ordered PtS0.5SeTe0.5 (Cm) / PET-MAD-S 1.6 (machine-learned potential) (remark: without LO-TO splitting) / top optical phonon: 281 cm-1
fcc Ir(001) slab, 17.3 Å thick film / MACE-MPA-0 (machine-learned potential) / surface energy: 2.85 J/m2
HfTi2Si3C6 (P31m) / DFT-PBE (remark: doubtful) / mean electron mass: 0.34 m_e
nickel bromide (NiBr2), 2D slab / DFT (LDA) / largest spin moment on one atom: 1.314 μB
Janus SnSSe, 2D slab, number of layers: 3 / PBE+D3 (remark: doubtful) / ionization energy: 6.34 eV
CdZnSe2 (P3m1), (11-20) surface, 6.3 Å film / PBE0@PBE / ionization energy: 6.88 eV
Ru, (111)-cut slab, ~13 Å thick / DFT (LDA) / calculated band gap: 0.00 eV
Al3InGa2P3As3 (Cm) / GFN1-xTB (tight binding) / longitudinal speed of sound in a polycrystal: 5.011 km/s / transverse speed of sound in a polycrystal: 2.674 km/s / elastic Debye temperature: 314.7 K
Al4BSbAs4 (Imm2) / DFT (LDA) / calculated band gap: 0.96 eV
Ga2AsBi (R3m) / DFT-PBEsol / volume: 27.2 Å³/atom
Zr5C2N3 (R-3m), neutral C-on-N antisite (site 2 of 2), 40-atom cell, from the pure elements / DFT-PBE / defect formation energy: 1.39 eV
zirconium silicide (Zr2Si) (I4/mcm), (100) slab, 13.1 Å thick film / DFT-PBEsol / work function: 2.93 eV
wurtzite GaN (P63mc), (10-10) surface, 11.2 Å film / PBE0@PBE / calculated smallest direct gap: 3.343 eV; vs experiment: bulk GaN (P63mc): band gap 3.5 eV (bulk)
yttrium scandium chloride (YScCl6) (R3), 2D slab, number of layers: 2 / DFT-HSE06 (remark: doubtful: the reference from which the result counts may be unsound) / ionization energy: 9.16 eV
SnGe2SeTe2 (Cm), Au substituting for Ge (site 1 of 2), 1 in 8 / DFT-PBE (remark: doubtful: it includes the strain energy of another functional's geometry) / substitution energy: 0.53 eV
alpha-GeS, 2D slab, number of layers: 3 / DFT (LDA) / ionization energy: 5.12 eV; vs experiment: GeS (orthorhombic (GeS-type, Pnma)): ionisation energy 5.7 eV (photoemission)
ordered In0.4Al0.6Sb(11-20) slab (R3m), 4.5 Å thick film / DFT (LDA) / calculated band gap: 1.28 eV
ordered CrAs0.5Sb0.5(11-20) slab (P-6m2), 7.6 Å thick film / BLYP / density of states within about 0.2 eV of the Fermi level: 0.610 states/eV per atom / spin polarisation near the Fermi level: 55.64 % / largest spin moment on one atom: 3.266 μB
GeBiSb3Te7 (P3m1), neutral antimony-on-tellurium antisite (site 4 of 7), 36 atoms/cell / rev-vdW-DF2 / mean outward shift of the defect site's first shell of neighbours: -0.079 Å / largest shift of a host atom: 0.087 Å
ordered Mg0.75Zn0.25F2 (Pmmm) / DFT-HSE06 / calculated widest gap near the Fermi level: 7.796 eV / calculated gap between filled and empty levels: 7.796 eV
ruthenium nitride (Ru2N) (R-3m), (11-20) slab, 4.1 Å thick film / WC (remark: doubtful: it includes the strain energy of another functional's geometry) / surface energy: 2.21 J/m2
clausthalite (PbSe) / DFT (LDA) / bulk modulus: 60 GPa; vs experiment: bulk modulus 54 GPa (cubic, from elastic constants)
iron molybdenum silicide (FeMoSi2) (P2_1) / DFT-r2SCAN / net moment: 0.45 μB/atom
tungstenite (WS2) (P6_3/mmc), 2D slab, number of layers: 3 / HSE06@PBE / ionization energy: 5.41 eV; vs experiment: WS2 (R3m): ionisation energy 5.74 eV (film, 1 layer)
ordered W0.5Mo0.5S1.25Se0.75 (Cm), 2D slab, number of layers: 2 / HSE06@PBE (remark: doubtful) / electron affinity: 3.40 eV
palladium tantalum niobium selenide (PdTaNbSe6) (Cm), 2D slab, 1-layer slab / rVV10 / density of states within about 0.2 eV of the Fermi level: 0.155 states/eV per atom
Cd3ZnO4 (C2/m), (010) surface, 6.6 Å film / r2SCAN0+D4 / calculated band gap: 2.18 eV; vs experiment: bulk Cd3ZnO4 (alloy, Fm-3m): optical gap 2.8 eV
Li2Sr2CTe (Pmn21), neutral Te interstitial, 24-atom cell / DFT-PBEsol / largest shift of a host atom: 1.552 Å
CrOCl, neutral Cl vacancy in a sheet, 24-atom cell, from the pure elements / vdW-DF-C09 (remark: doubtful: it includes the strain energy of another functional's geometry) / defect formation energy: 3.06 eV
tantalum titanium silicide (TaTi3Si4) (Pmmm), substitutional arsenic impurity at the silicon site (site 2 of 2), 25% As doping / DFT (LDA) / density of states within about 0.4 eV of the Fermi level: 0.561 states/eV per atom
Bi2InSbTe6, neutral missing bismuth atom (site 1 of 2) in a sheet, 20 atoms/cell / PBEsol+D3(BJ) (remark: doubtful) / net spin moment of the cell: 0.001 μB / largest spin moment on one atom: 0.000 μB
CrB-type CaSi(001) slab, 5.8 Å thick film / DFT-r2SCAN / work function: 3.56 eV